Computed values

Formula; Symmetry; System; Functional; Remark; Result; measured
SnGeSeTe; R3m; (11-20) surface, 8.4 Å film; r2SCAN+rVV10; doubtful: it includes the strain energy of another functional's geometry; surface formation energy 0.36 J m-2; -
AlBN2; P-4m2; Pb substituting for Al, 1 in 8; DFT-PBE; -; "theoretical largest energy gap near the Fermi level 2.141 eV; theoretical gap between the highest occupied and lowest unoccupied levels 0.175 eV"; -
monoclinic ordered FeS0.5Te0.5; P21/m, monoclinic; -; DFT (LDA); -; total magnetic moment per atom 0.25 Bohr magnetons per atom; -
monoclinic ordered Ge0.5Si0.5O2(100) surface; C2/m, monoclinic; thickness t = 8.7 Å; DFT (r2SCAN); -; E_vac − E_CBM 5.59 eV; -
LaMn2Ge2; I4/mmm; neutral Ge vacancy, 25-atom cell; SCAN; -; "average DOS within approximately ±0.4 eV of the Fermi level 0.686 states/eV per atom; DOS spin polarization near EF -24.34 %; total spin magnetic moment of the cell 36.39 Bohr magnetons; max. atomic spin moment ms 3.768 Bohr magnetons"; -
delta-tungsten mononitride(11-20) surface; -; thickness t = 10.0 Å; DFT-PBE; -; WF 4.44 eV; WN (phase not stated): work function = 5 eV
C54-titanium disilicide(001) surface; -; thickness t = 12.8 Å; DFT (r2SCAN); -; WF 3.65 eV; TiSi2 (Fddd): work function = 4.53 eV (photoemission in ultrahigh vacuum)
rhombohedral magnesium silicon nitride (MgSiN2); R3m, rhombohedral; (11-20) facet, thickness t = 7.7 Å; HSE06@PBE; -; ionization energy 5.76 eV; -
orthorhombic CoNiCuPd; Pmm2, orthorhombic; -; DFT (LDA); -; total magnetic moment per atom 0.63 Bohr magnetons per atom; -
triclinic MgCdZn4O6; P1, triclinic; Cl at the O position (Cl_O) (site 2 of 6), 1 in every 12 substituted; PW91; -; "theoretical largest energy gap near the Fermi level 0.869 eV; theoretical gap between the highest occupied and lowest unoccupied levels 0.000 eV"; -
tetragonal Li2Fe2PAs; P4mm, tetragonal; Mg at the Li position (Mg_Li) (next to 4 As, 4 Fe and 1 P), doped with 12.5% magnesium; DFT-PBE; -; average DOS within approximately ±0.4 eV of the Fermi level 0.515 states/eV per atom; -
rhombohedral BiAlO3(11-20) surface; -; thickness t = 8.0 Å; PBE+D4; doubtful: it includes the strain energy of another functional's geometry; surface formation energy 1.61 J m-2; -